* V2W [I4/mmm, #139]: TM N(E) within ~0.2 eV of EF 1.176 states/eV per atom, mean carrier speed at the Fermi energy 4.147 10⁵ m/s
* ScNb2Zn [P4/mmm, #123]: BEEF-vdW cell volume per atom 18.2 Å³ per atom
* CrRh3 [Pm-3m]: PET-OMat-S (machine-learned potential) cell volume per atom 13.6 Å³ per atom
* Pb4SnSTe4 [R-3m, #166], -1% isotropic strain within the (10-10) plane: HSE06 minimum optical phonon frequency ω_min at the Γ point (imaginary modes negative) -25.04 cm⁻¹
* LiSr2AgO4 [P4/mmm]: HSE03+SOC calculated bandgap energy 2.10 eV
* RhMg [R-3m, #166]: PET-OMAD-S (machine-learned potential) cell volume per atom 14.6 Å³ per atom [measured: RhMg (Pm-3m): volume = 14.88 Å³/atom (diffraction)]
* ordered Cu3Sn0.5Ge0.5 [P-6m2, #187]: r2SCAN+SOC N(E) within ~0.2 eV of EF 0.261 states/eV per atom
* ScRhCuSi2 [I-4m2, #119]: PBEsol basal-plane ρλ 14.01 10⁻¹⁶ Ω m², c-axis resistivity–mean free path product 7.113 10⁻¹⁶ Ω m², Poisson's ratio (Voigt–Reuss–Hill average) 0.343, isotropic aggregate VP 6.066 km/s, transverse acoustic velocity vT in polycrystalline form 2.966 km/s, θD^el 404.9 K
* ZrTe2 [R-3m, #166], +1% isotropic strain within the (0001) plane: r2SCAN+D3(BJ) minimum optical phonon frequency ω_min at the Γ point (imaginary modes negative) 102.1 cm⁻¹
* ordered TlI0.5Cl0.5 [Amm2, #38], -0.5% isotropic strain within the (001) plane: RS-DDH calculated bandgap energy 2.53 eV
* ordered Mo0.75W0.25O2 [Pm-3m, #221]: SevenNet-l3i5 (machine-learned potential) maximum zone-centre phonon frequency ω_max of the modelled cell 650.1 cm⁻¹
* HgBiSb [P3m1, #156]: mBEEF calculated bandgap energy 0.00 eV
* V2Pb [I4/mmm, #139], at the lattice parameters of Ta2Pb: LDA+SOC N(E) within ~0.2 eV of EF 0.915 states/eV per atom, mean carrier speed at the Fermi energy 2.486 10⁵ m/s
* TaRu3Si2 [P4/mmm]: r2SCAN+D3(BJ)-ATM N(E) within ~0.4 eV of EF 0.476 states/eV per atom
* RhCu7 [Fm-3m, #225]: r2SCAN D_calc 9.616 g/cm^3, average nearest-neighbor distance ⟨dNN⟩ 2.557 Å, length of lattice vector a 7.233 Å, ⟨d⟩ from the Rh site to its 12 NNs 2.557 Å
* TiZrC [P3m1, #156]: GAM E_form -0.17 eV per atom
* Cs2SrMgBr6 [Fm-3m, #225]: CAM-B3LYP (remark: without LO-TO splitting) highest-frequency Γ mode without LO–TO splitting 207 cm⁻¹
* BaScIn2 [P4/mmm, #123], at the lattice parameters of BaYIn2: PBEsol N(E) within ~0.2 eV of EF 0.804 states/eV per atom, mean carrier speed at the Fermi energy 3.770 10⁵ m/s
* ordered Mg0.75Zn0.25Te [P-43m, #215], +4.5% isotropic strain within the (111) plane: WC energy difference ΔE with respect to the unstrained lattice 25.66 meV atom⁻¹, ⟨σ∥⟩ (tension positive) 2.725 GPa
* Ti2MoAlN2 [Imm2]: MS0 calculated bandgap energy 0.00 eV
* Mo4Ni3 [P6/mmm, #191]: SCAN N(E) within ~0.2 eV of EF 1.104 states/eV per atom
* RhGaS [Pmn2_1, #31], uniaxial [010] strain of -1%: rMS-RPBEl energy difference ΔE with respect to the unstrained lattice 1.147 meV atom⁻¹, uniaxial tensile stress (negative in compression) -2.097 GPa
* Sb2OSeS [P1, #1]: MS1 E_form -0.58 eV per atom
* Ge2SnS2Se4 [P3m1, #156]: HISS calculated smallest valence-to-conduction band gap at the same k-point 1.213 eV